Simulation summary

r2SCAN gives K4 O4 Ru1 [C2/m] an average volume per atom of 18.7 A^3/atom.

HSE06 gives ordered Mg0.5Cd0.5S [P4/mmm] an average volume per atom of 19.1 A^3/atom.

PET-OMat-S (machine-learned potential) predicts that In4Ga3P3As4 [R3m] has a G_Hill of 30.72 GPa, a Young's modulus (Voigt–Reuss–Hill average) of 77.93 GPa, a single-crystal elastic constant C11 of 100.9 GPa, a single-crystal elastic constant C12 of 35.71 GPa, a single-crystal elastic constant C13 of 29.15 GPa and a single-crystal elastic constant C33 of 115.3 GPa.

M06 predicts that orthorhombic antiperovskite Ba3GeO ([001]–[100] shear strain: +3.6%) has a calculated minimum direct energy gap of 1.108 eV. Experimentally, Ba3GeO (Pnma) has an optical gap of 0.58 eV (at an unstated temperature, by diffuse reflectance, on a polycrystal).

LDA predicts that As1 F5 Fr2 O1 [I4mm] (under uniaxial strain of -1.6% in the [110] direction) has a harmonic average of the effective mass of holes over crystal directions of 1.989 m_0.

HSE06 predicts that ZrAgSi2 [P4/nmm] has a formation enthalpy of -0.37 eV per atom.

PET-OMat-S (machine-learned potential) predicts that Cl5 Mn1 Rb3 [I4/mcm] has a lowest zone-centre optic mode frequency (negative when imaginary) of 21.59 cm^-1.

B1WC predicts that Hf1 K2 Se4 Sn1 [P2/m] (P2/m ordering, 46% unlike pairs) has a calculated bandgap of 0.75 eV.

r2SCAN gives AgFeSnSe4 [Imma] a largest local magnetic moment (spin contribution) of 1.325 μ_B.

r2SCAN gives Hf1 N8 Sn5 [R-3m] a calculated density of 7.921 g/cm^3, an average nearest-neighbor distance ⟨dNN⟩ of 2.117 Å, a lattice constant a of 6.419 Å, a cell length c of 15.58 Å and a mean Hf-site bond distance (CN = 6) of 2.179 Å.

MACE-MPA-0 (machine-learned potential) gives LaOsAl4 [Pmma] (-1.2% biaxial strain in the (010) plane) an energy difference ΔE with respect to the unstrained lattice of 2.783 meV per atom and a mean biaxial stress (tension positive) of -1.956 GPa.

HSE06+D3(BJ) gives C4 F12 O5 Sb2 [C2/c] an average volume per atom of 14.6 A^3/atom. Measurements on it find a volume of 14.76 Å³/atom (diffraction).

r2SCAN+D3(BJ) predicts that C14H8ClNO2 [P212121] (at 4.5 GPa) has a lowest zone-centre optic mode frequency (negative when imaginary) of 35.17 cm^-1.

PET-MAD-S 1.6 (machine-learned potential) predicts that Bi1 Pb2 Sb1 Te5 [P1] has a G_Hill of 13.10 GPa, a Young's modulus (Voigt–Reuss–Hill average) of 32.50 GPa, a Poisson's ratio (Voigt–Reuss–Hill average) of 0.240, a polycrystalline longitudinal sound velocity of 2.341 km/s, a transverse sound velocity vt of the polycrystalline aggregate of 1.369 km/s and an elastic Debye temperature θD of 136.2 K.

HSE06+D3 predicts that SnGeSSe3 [P3m1] (+2.4% biaxial strain in the (0001) plane) has a calculated bandgap of 0.74 eV.

LDA predicts that Ba1 Mo1 S4 [I41/a] (remark: doubtful: it includes the strain energy of another functional's geometry) has a formation enthalpy of -1.06 eV per atom.